## BaMg2Bi2 intermetallic in #164, on the lattice of BaMg2Sb2
DFT-PBE results
mean distance to the nearest neighbour: 3.056 Å
mean distance from the Bi site to its 4 nearest neighbours: 2.941 Å

## AuIn2 intermetallic in #139
RPBE results
remark: doubtful: it includes the strain energy of another functional's geometry
formation energy: -0.07 eV per atom
measured: AuIn2 (Fm-3m): formation enthalpy = -18 kcal/mol (298.15 K)

## CrNbO4 in Cmmm, spins alternating (110) planes
PBEsol+U results
remark: doubtful: it includes the strain energy of another functional's geometry
energy relative to the ferromagnetic start: -10.92 meV per Cr atom

## HfTiO4 in P-3m1
PBE+D3(BJ) results
density: 6.224 g/cm³
mean distance to the nearest neighbour: 2.046 Å
lattice constant a: 3.122 Å
lattice constant c: 9.176 Å
mean distance from the O site to its 3 nearest neighbours: 2.046 Å
measured: HfTiO4 (Pbcn): density = 7.21 g/cm³

## TlInS3 in R3m
DFT (LDA) results
lowest optical phonon at the zone centre (negative if imaginary): -62.23 cm⁻¹

## AuFeOS in R3m
DFT-r2SCAN results
remark: doubtful: the average over energy may be far from the value at the Fermi level itself, and can even change the other way
density of states within about 0.2 eV of the Fermi level: 0.389 states/eV per atom
mean Fermi velocity: 3.488 10⁵ m/s
spin polarisation near the Fermi level: -26.19 %

## GaAl2P2N in P3m1
DFT-PBEsol results
density: 3.301 g/cm³
mean distance to the nearest neighbour: 2.127 Å
lattice constant a: 3.606 Å
lattice constant c: 8.918 Å
mean distance from the N site to its 4 nearest neighbours: 2.077 Å

## cadmium zinc sulfide (CdZn3S4) in #156, -0.75% biaxial strain in the (10-10) plane
DFT-PBE results
remark: without LO-TO splitting
highest zone-center phonon frequency: 330 cm⁻¹

## Li2MnV3O10 in Pm
PBE+U results
formation energy: -2.22 eV per atom

## Ba2YInSe5 in Cmc21, +1% biaxial strain in the (001) plane
DFT (LDA) results
hole mass (harmonic mean over directions): 0.507 m_e

## AlB2-type VB2 in P6/mmm
PET-OMat-S (machine-learned potential) results
shear modulus (Hill average): 232.6 GPa
Young's modulus (Hill average): 544.4 GPa
elastic constant C11: 659.2 GPa
elastic constant C12: 117.4 GPa
elastic constant C13: 117.2 GPa
elastic constant C33: 478.9 GPa
measured: Young's modulus = 510 GPa

## α-quartz silica, +3% uniaxial strain along [0001]
DFT-PBE results
remark: without LO-TO splitting
highest zone-center phonon frequency: 1146 cm⁻¹
measured: unstrained SiO2 (P3221): highest zone-centre phonon = 1157 cm⁻¹ (1.5 K, infrared reflectivity fit)

## Sc3YBN5 in #160
PET-MAD-S 1.6 (machine-learned potential) results
remark: without LO-TO splitting
highest zone-center phonon frequency: 664 cm⁻¹

## rubidium sodium nickel oxide (Rb2Na4Ni2O5) in #136
PBE+U results
lattice constant a: 6.468 Å
lattice constant c: 10.38 Å

## antifluorite sodium oxide
DFT-PBE results
volume: 14.6 Å³ per atom
measured: volume = 14.25 Å³/atom (diffraction)

## actinium silicide (Ac3Si) in #194
LAK results
density of states within about 0.2 eV of the Fermi level: 0.851 states/eV per atom

## EuAgBi intermetallic in #194, +3% biaxial strain in the (0001) plane
DFT (LDA) results
net magnetic moment: 2.32 μB per atom

## ruthenium germanide (RuGe2) in #64
DFT (LDA) results
volume: 15.9 Å³ per atom

## copper tin oxide (CuSnO2) in #99
PBE+D3(BJ) results
lowest optical phonon at the zone centre (negative if imaginary): 149.0 cm⁻¹

## Cd4SeTe3 in #25
DFT (LDA) results
energy relative to the Cm structure: -6.75 meV/atom

## AuCu3-type ScIn3 in Pm-3m
DFT-PBE results
volume: 23.5 Å³ per atom
measured: volume = 22.18 Å³/atom (diffraction)

## Co2Ir intermetallic in #139
PW91 results
calculated band gap: 0.00 eV

## wurtzite boron arsenide
DFT-r2SCAN results
volume: 13.7 Å³ per atom
measured: BAs (F-43m): volume = 13.63 Å³/atom (diffraction)

## scandium gallium aluminum oxide (Sc2GaAlO6) in #8, -1.5% uniaxial strain along [100]
DFT-PBEsol results
volume: 10.5 Å³ per atom